Computed values

Calculations on K22Si10O21 (space group P1) with r2SCAN yield a V/N of 20.2 A^3/atom.

With r2SCAN+rVV10, we obtain for NbNaBr2Cl6 (space group P-1) a V/N of 28.4 A^3/atom.

With r2SCAN+rVV10, we obtain for Rb3IF2 (space group P-3m1) a V/N of 28.7 A^3/atom.

With PBE, we obtain for LuTcMnAl (space group F-43m) a V/N of 16.6 A^3/atom.

With r2SCAN+rVV10, we obtain for TlRb2Po6 (space group I4/mmm) a V/N of 42.6 A^3/atom.

Calculations on KRbF6 (space group I422) with r2SCAN+rVV10 yield a V/N of 16.3 A^3/atom.

With r2SCAN+rVV10, we obtain for Bi2PdLa (space group P4/nmm) a V/N of 27.1 A^3/atom.

With HSE06+D3, we obtain for Tl2S (space group P63/mmc) a V/N of 29.3 A^3/atom. Experimentally, Tl2S (R3) has a volume of 28.71 Å³/atom (diffraction).

With r2SCAN, we obtain for Bi2Pb2CaSb2 (space group R-3m) a V/N of 34.5 A^3/atom.

With r2SCAN, we obtain for BaRh2Ge4S6 (space group Pbca) a V/N of 20.0 A^3/atom. In the lab, it shows a volume of 19.70 Å³/atom (293 K, diffraction).

With r2SCAN, we obtain for WZnO4 (space group C2/m) (without spin polarization) a V/N of 12.8 A^3/atom. As measured, WZnO4 (P2/c) has a volume of 11.03 Å³/atom (diffraction).

Calculations on β-Mg3As2 with r2SCAN+rVV10 yield a V/N of 21.0 A^3/atom. Experimentally, Mg3As2 (Pn-3m) has a volume of 22.70 Å³/atom (diffraction).

With r2SCAN+rVV10, we obtain for Li2SnF6 (space group P-31m) a V/N of 10.4 A^3/atom.

With PBE, we obtain for MgPt4Al4 (space group P4/m) a V/N of 16.9 A^3/atom.

Calculations on Mg5Ca7Te4O24 (space group R3) with r2SCAN yield a V/N of 11.6 A^3/atom.

With r2SCAN, we obtain for K3Na3NO2Br5 (space group P1) a V/N of 26.4 A^3/atom.

With r2SCAN+rVV10, we obtain for Cu2BaKP2 (space group P-3m1) a V/N of 22.6 A^3/atom.

With r2SCAN, we obtain for HgSrRa (space group I4mm) a V/N of 44.0 A^3/atom.

Calculations on BiNaSe2 (space group C2/c) with r2SCAN yield a V/N of 27.3 A^3/atom.

Calculations on Al2Mg3O6 (space group C2/m) with HSE06 yield a V/N of 9.2 A^3/atom.

With r2SCAN+rVV10, we obtain for alpha-Tl2TeO3 a V/N of 19.5 A^3/atom. Experimentally, it has a volume of 20.17 Å³/atom (298 K, diffraction).

With r2SCAN, we obtain for pyrargyrite (Ag3SbS3) (space group R3c) a V/N of 22.8 A^3/atom. Measurements on it find a volume of 21.94 Å³/atom (diffraction).

Calculations on GaLuSiO5 (space group Pbam) with r2SCAN yield a V/N of 10.2 A^3/atom.

Calculations on NaAl2Ge (space group I4/mmm) with r2SCAN yield a V/N of 19.7 A^3/atom.

Calculations on Ga2SbSeBr (space group Cmc21) with HSE06+D3 yield a V/N of 27.6 A^3/atom.

Calculations on ScNaK2O3 (space group Cmme) with r2SCAN+rVV10 yield a V/N of 17.5 A^3/atom.

With rev-vdW-DF2, we obtain for Lu2NO2Cl5 (space group P1) a V/N of 24.1 A^3/atom.

With r2SCAN, we obtain for Zn2Ir3Ge (space group P-3m1) a V/N of 13.6 A^3/atom.

With PBEsol, we obtain for Zn7Mo (space group Fm-3m) a V/N of 14.1 A^3/atom.

With optB86b-vdW, we obtain for K2NiF4-type MgK2F4 a V/N of 14.9 A^3/atom.

Calculations on Li2GeO3 (space group C2/c) with PBE0 yield a V/N of 8.4 A^3/atom. Experimentally, Li2GeO3 (Cmc21) has a volume of 10.66 Å³/atom (diffraction).

Calculations on Rh4Ba3Ge4 (space group I-43m) with PBEsol yield a V/N of 21.5 A^3/atom.